First-principles data

Ba2SmInTe5 [Cmc2_1] by HSE06, corrected for spin-orbit coupling (remark: 4f levels left out) => computed minimum direct band gap 1.19 eV
rock salt terbium mononitride by r2SCAN+D4 => bulk modulus K 174 GPa; vs experiment: bulk modulus 176 GPa (high-pressure X-ray powder diffraction to 43 GPa)
Tl2Cu2SnS4 [Ibam] by PBE0 => formation energy -0.42 eV/atom
LaTi2Al20 [Fd-3m] by BLYP => formation energy -0.27 eV/atom